DFT results

beta-pyrochlore Os₂CsO₆ was studied in r2SCAN meta-GGA, where its atomic volume equals 15 A^3/atom.
Within BEEF-vdW, Nd₁₀OSe₁₄ [No. 142] is found to have an atomic volume of 26 A^3/atom. As measured, Nd10OSe14 (I41/acd) has a volume of 25.10 Å³/atom (293 K, diffraction).
Tl2Te [C2/c] was studied in rev-vdW-DF2, where its atomic volume equals 34 A^3/atom. Measurements on it find a volume of 32.68 Å³/atom (293 K, diffraction).
delafossite copper(I) gallium oxide was studied in DFT (PBE), where its formation energy equals -1.3 eV/atom.